First-principles data

With DFT (PBEsol), we obtain for SnPd in Pnma, orthorhombic a volume of 19.0 Å³ per atom. As measured, SnPd (Pnma) has a volume of 18.74 Å³/atom (diffraction).